Calculated properties

When LaSi$_6$ (No. 125) is calculated with PBEsol, the density of states within about 0.4 eV of the Fermi energy is 0.464 states/eV per atom.

When cubic barium disilicide is calculated with PBE, the polycrystalline shear modulus in the Voigt-Reuss-Hill approximation is 34.09 GPa, the Hill-averaged Young's modulus is 84.18 GPa, the elastic stiffness c11 is 85.34 GPa, the elastic stiffness c12 is 36.60 GPa, the elastic stiffness c44 is 42.70 GPa and the Voigt-Reuss-Hill Poisson ratio ν$_{VRH}$ is 0.234.

In experiments on Si (Fd-3m), the shear modulus is 65 GPa (single crystal, approximate) and the Young's modulus is 170 GPa. In experiments on Si (amorphous), the Poisson's ratio is 0.22 (298 K). We ran PBE on β-tin silicon and found that its density of states within about 0.2 eV of the Fermi energy is 0.357 states/eV per atom, its average Fermi velocity is 12.65 10⁵ m/s, its polycrystalline shear modulus in the Voigt-Reuss-Hill approximation is 53.84 GPa, its Hill-averaged Young's modulus is 138.3 GPa, its ΔE relative to C2/m is 221.6 meV per atom and its Voigt-Reuss-Hill Poisson ratio ν$_{VRH}$ is 0.285.

We ran PBEsol on face-centered cubic tungsten and found that its density of states within about 0.2 eV of the Fermi energy is 1.255 states/eV per atom and its average Fermi velocity is 4.845 10⁵ m/s.

When PtNi$_3$Si$_4$ (No. 146) is calculated with LDA, the density of states within about 0.2 eV of the Fermi energy is 0.371 states/eV per atom.

We ran PET-OMat-S (machine-learned potential) on Y2SiWO8 (I-4) (+0.5% uniaxial strain along [001]) and found that its ΔE vs. the undeformed cell is 0.159 meV per atom and its uniaxial stress σ (positive in tension) is 0.868 GPa.

Experiment gives GaP (F-43m) a shear modulus of 55.3 GPa (isotropic average of measured elastic constants) and a Young's modulus of 140 GPa. When rock-salt gallium phosphide is calculated with SevenNet-l3i5 (machine-learned potential), the polycrystalline shear modulus in the Voigt-Reuss-Hill approximation is 41.85 GPa, the Hill-averaged Young's modulus is 107.3 GPa, the elastic stiffness c11 is 177.2 GPa, the elastic stiffness c12 is 34.11 GPa and the elastic stiffness c44 is 28.79 GPa.

When YScGaN$_3$ (No. 107) (on the lattice of YScInN3) is calculated with MACE-MPA-0 (machine-learned potential) (remark: without LO-TO splitting), the highest-frequency Γ mode without LO–TO splitting is 577 cm-1.

Experimentally, LaScO3 (Pnma) has a density of 5.786 g/cm³ (perovskite, from unit-cell volume) and a = 5.791, b = 8.095, c = 5.68 Å (diffraction, on the paper's own axes). We ran PBEsol on orthorhombic lanthanum scandate and found that its calculated density is 5.886 g/cm^3, its mean nearest-neighbour distance is 2.145 Å, its cell length a is 5.767 Å, its cell length b is 8.042 Å, its unit-cell parameter c is 5.641 Å and its closest interatomic contact involving scandium is 2.086 Å.

When KRbAl$_2$Ge$_2$O$_8$ (No. 143) (+1% biaxial strain in the (0001) plane) is calculated with PBEsol, the cell volume per atom is 16.1 A^3/atom.

When Fe2Si3 (P-4c2) (-0.75% uniaxial strain along [100]) is calculated with PET-OMAD-S (machine-learned potential), the ΔE vs. the undeformed cell is -1.070 meV per atom and the uniaxial stress σ (positive in tension) is -1.041 GPa.

We ran PBE0@PBE on Cd5ZnS6 (R3) and found that its computed E$_g$ is 2.96 eV.

When IrPdNiSi$_6$ (No. 44) is calculated with optB88-vdW, the cell volume per atom is 15.4 A^3/atom.

When HfNb5Ti4Si6 (Amm2) (on the lattice of HfZr5Ti4Si6) is calculated with PBE, the mean nearest-neighbour distance is 2.676 Å and the average Nb-site bond length (15 nearest neighbors) is 3.127 Å.

In the lab, La3Ru8B6 (Fmmm) shows a = 5.561, b = 9.803, c = 17.552 Å (single crystal, 295 K, single-crystal X-ray diffraction, on the paper's own axes). When La3Ru8B6 (Fmmm) is calculated with r2SCAN, the cell length a is 5.560 Å, the cell length b is 9.784 Å, the unit-cell parameter c is 17.56 Å, the calculated density is 8.971 g/cm^3, the mean nearest-neighbour distance is 2.332 Å and the min. La–1NN distance is 3.054 Å.

We ran PBE on InAg$_3$O$_2$ (No. 166) and found that its elastic stiffness c33 is 70.50 GPa and its elastic stiffness c44 is 4.21 GPa.

We ran PBE+U on Ba$_3$HgCrO$_6$ (No. 15) and found that its ΔE$_f$ is -2.39 eV atom⁻¹.

Experimentally, CoPd (alloy, Fm-3m) has an ordered moment of 2 μB (for Co, neutron diffuse scattering). When CoPd (No. 166) is calculated with PBEsol, the density of states within about 0.2 eV of the Fermi energy is 1.085 states/eV per atom, the average Fermi velocity is 3.596 10⁵ m/s, the spin polarization P close to the Fermi level is -73.72 %, the largest local spin magnetic moment μ$_{spin}$ is 1.970 μB and the ΔE relative to P$\bar{6}$m2 is 7.84 meV per atom.

When HfTiS4 (P-3m1) (+1.2% uniaxial strain along [0001]) is calculated with PET-MAD-S 1.6+D3(BJ) (machine-learned potential), the cell volume per atom is 20.9 A^3/atom.

We ran LAK on ordered Zr$_{0.5}$Ti$_{0.5}$N (No. 166) (+2% biaxial strain in the (0001) plane) and found that its computed E$_g$ is 0.00 eV.

When a sheet of RuNiCl6 (+1% biaxial strain in its plane) is calculated with LDA (VWN), the computed E$_g$ is 0.40 eV.

When cristobalite-type boron arsenate (+3% biaxial strain in the (001) plane, other dimensions held) is calculated with optB86b-vdW, the ΔE vs. the undeformed cell is 5.543 meV per atom and the mean in-plane stress (negative in compression) is 2.954 GPa.

We ran rev-vdW-DF2 on MnNiP$_2$S$_6$ (No. 5) (+2.4% biaxial strain in the (001) plane, other dimensions held) and found that its computed E$_g$ is 0.33 eV.

When MoIn$_4$ (No. 71) (at 2 GPa) is calculated with LDA, the density of states within about 0.2 eV of the Fermi energy is 0.737 states/eV per atom, the spin polarization P close to the Fermi level is -10.32 % and the largest local spin magnetic moment μ$_{spin}$ is 0.758 μB.

We ran LDA on PbSiGe$_2$ (No. 156) (-2.25% uniaxial strain along [0001]) and found that its density of states within about 0.2 eV of the Fermi energy is 0.116 states/eV per atom.

We ran PBEsol on Si3C2Sn (I-4m2) (at 10 GPa) and found that its computed E$_g$ is 0.00 eV.

We ran r2SCAN on L12 Cu3Ag (Pm-3m) (-1% biaxial strain in the (001) plane) and found that its calculated density is 9.627 g/cm^3, its mean nearest-neighbour distance is 2.611 Å, its min. Cu–1NN distance is 2.611 Å, its maximum distance from Cu to its first-shell neighbors is 2.641 Å and its relative change in the (001) interplanar spacing is 1.248 %.

Experimentally, unstrained BAs (zinc blende, F-43m) has a smallest direct gap of 4.12 eV (300 K, spectroscopic ellipsometry). We ran HSE06@PBE on wurtzite BAs (P63mc) (+1% biaxial strain in the (0001) plane) and found that its computed min. direct gap is 2.608 eV.

When CaSrTi$_2$O$_6$ (No. 225) is calculated with PBEsol (remark: without LO-TO splitting), the highest-frequency Γ mode without LO–TO splitting is 857 cm-1.

We ran PBE0@PBE on ordered Hg$_{0.125}$Zn$_{0.875}$Te (No. 6) (+3% biaxial strain in the (010) plane, other dimensions held) and found that its computed min. direct gap is 1.960 eV.

When cubic silicon nitride (+1.2% biaxial strain in the (001) plane) is calculated with PBEsol (remark: doubtful), the directionally averaged hole effective mass (harmonic mean) is 0.793 m_e.

We ran RPBE on Cu2SnGeO6 (R3) and found that its computed E$_g$ is 0.00 eV.